DD-RSH-CAM with spin-orbit coupling run on SbSeI in Pnma, orthorhombic, r2SCAN+rVV10 optimized structure finished: calculated bandgap = 1.93 eV [experiment: band gap 1.7 eV]
rev-vdW-DF2 run on K4Ge(P2S6)2 in C2/c finished: V/N = 25.4 Å3/atom [experiment: volume 25.91 Å³/atom (293 K, diffraction)]
r²SCAN+D4 run on AuRbCl₄ in C2/c, monoclinic finished: V/N = 29.3 Å3/atom [experiment: volume 29.33 Å³/atom (diffraction)]
PBE run on Mn5Si3-type Y₅Si₃ finished: lattice parameter a = 8.451 Å, cell length c = 6.381 Å [experiment: a = 8.403, c = 6.303 Å (Mn5Si3 type)]
HSE06 run on orthorhombic SiSe₂ finished: V/N = 35.5 Å3/atom [experiment: volume 28.28 Å³/atom (diffraction)]
HSE06+D3 run on zinc-blende AlAs in F4̄3m, cubic finished: bulk modulus B = 82 GPa [experiment: bulk modulus 78 GPa (cubic)]
r²SCAN+rVV10 run on tetragonal Na3PS4 in P-421c finished: highest phonon frequency as q → 0 including the nonanalytic term = 563 cm^-1
LDA run on rhombohedral S in R-3 finished: lattice parameter a = 10.215 Å, cell length c = 4.036 Å [experiment: a = 10.818, c = 4.28 Å (rhombohedral S6, hexagonal axes)]